DFT results

When GeSe₂ (I4̄2d) (under biaxial strain of +3% in the (110) plane, other dimensions fixed) is calculated with MN15, the calculated smallest direct gap is 4.073 eV. Measurements on unstrained GeSe2 (P21/c) find a band gap of 2.74 eV (at an unstated temperature). When ordered Mg₀.₅Zn₀.₅S (Pna2₁) (under biaxial strain of +1% in the (001) plane, other dimensions fixed) is calculated with AM05, the calculated smallest direct gap is 2.745 eV. When Na₂Ag₂SeTe (P6̄m2) is calculated with r2SCAN+D3(BJ) (remark: doubtful: the gap is so narrow that the bands may be crossed or inverted), the calculated smallest direct gap is 0.077 eV. When Mg₂CdHgSe₄ (Pm) ((100) plane strained biaxially by +1%) is calculated with r2SCAN, the calculated smallest direct gap is 1.257 eV. We ran r2SCAN on InB₄N₃P₂ (Imm2) and found that its calculated smallest direct gap is 1.384 eV. When 2H-MoTe2 (P63/mmc) (+1.2% shear strain between [11-20] and [0001]) is calculated with LDA, the calculated smallest direct gap is 0.997 eV. In experiments on unstrained MoTe2 (P63/mmc), the smallest direct gap is 1.03 eV (room-temperature photoluminescence). When In₄AlAs₃Sb₂ (Imm2) is calculated with HSE06, the calculated smallest direct gap is 0.426 eV and the hole mass (harmonic mean over directions) is 0.080 m_e. When HfSnPtSe6 (R3) is calculated with PBEsol, the calculated smallest direct gap is 1.093 eV. When Pb4SSe3 (P4/mmm) is calculated with HSE06, the calculated smallest direct gap is 0.742 eV. When chalcopyrite ZnSiN₂ (P = 15 GPa) is calculated with HISS, the calculated smallest direct gap is 5.471 eV. We ran HSE06+D3 on SnH₄ (C2/c) and found that its calculated smallest direct gap is 6.743 eV. When SrBi₂O₆ (P3̄1m) (P = 9 GPa) is calculated with HSE06, the calculated smallest direct gap is 3.137 eV. When 2H delafossite AgInO₂ is calculated with Hartree-Fock, the calculated smallest direct gap is 10.80 eV. When AgInO2 (3-layer polytype, R-3m) is measured, the smallest direct gap is 3.0 eV (powder, diffuse reflectance). When ordered Si₀.₅Ge₀.₅ (Pnnm) is calculated with HSE06, the calculated smallest direct gap is 1.044 eV. When PdPtSn₂S₈ (P1̄) ((100) plane strained biaxially by +1.2%) is calculated with r2SCAN0, the calculated smallest direct gap is 2.399 eV. We ran N12-SX on InGaO3 (Pcca) (on the lattice of BiGaO3) and found that its calculated smallest direct gap is 2.614 eV. In the lab, unstrained InGaO3 (β-Ga2O3 type, C2/m) shows a band gap of 3.3 eV (approximate). We ran r2SCAN on Ga₂AlP₃ (P3m1) and found that its calculated smallest direct gap is 2.377 eV. When NaSbW2O8 (I-4) is calculated with r2SCAN0, the calculated smallest direct gap is 4.741 eV. When Na₃LaO₃ (Pm3̄m) is calculated with r2SCAN0, the calculated smallest direct gap is 3.207 eV. When CdAs₂ (I4₁22) is calculated with r2SCAN, the calculated smallest direct gap is 1.178 eV. When Sb₂SSeTe (P2₁/m) ((010) plane strained biaxially by +1%) is calculated with r2SCAN+rVV10, the calculated smallest direct gap is 0.481 eV. When LiCu2AsS4 (I-42m) is calculated with r2SCAN-L, the calculated smallest direct gap is 0.728 eV. We ran HSE03 on MgO (P63mc) (on the lattice of ZnO) and found that its calculated smallest direct gap is 5.046 eV. Experiment gives unstrained MgO (rock-salt, Fm-3m) a band gap of 7.8 eV (approximate). When ScGaAl2N4 (Pm) (-0.5% biaxial strain in the (100) plane) is calculated with MGGAC, the calculated smallest direct gap is 4.050 eV. When ZrS3 (P21/m) (+3% uniaxial strain along [010]) is calculated with GLLB-SC, the calculated smallest direct gap is 2.473 eV. In experiments on unstrained ZrS3 (ZrSe3 type, P21/m), the smallest direct gap is 2.57 eV (single crystal, E perpendicular to b, optical absorption). When KCuO (I4/mmm) is calculated with rVV10+U, the calculated smallest direct gap is 1.771 eV. We ran PBEsol on Pb4SSeTe2 (Pmm2) and found that its calculated smallest direct gap is 0.204 eV. When AsF₃ (Pna2₁) (P = 4.5 GPa) is calculated with r2SCAN0+SOC, the calculated smallest direct gap is 7.699 eV. When Fe₂BiSbO₈ (Immm) (uniaxial [100] strain of +2.4%) is calculated with PBEsol (remark: doubtful: the gap is so narrow that the bands may be crossed or inverted), the calculated smallest direct gap is 0.147 eV. When SrCaSn₂O₆ (Pmc2₁) is calculated with HISS, the calculated smallest direct gap is 4.898 eV. When NaIF6 (R-3) is calculated with PBEsol, the calculated smallest direct gap is 4.175 eV. When dolomite-type BaB₂TiO₆ (R3̄) is calculated with PBEsol+U, the calculated smallest direct gap is 2.788 eV.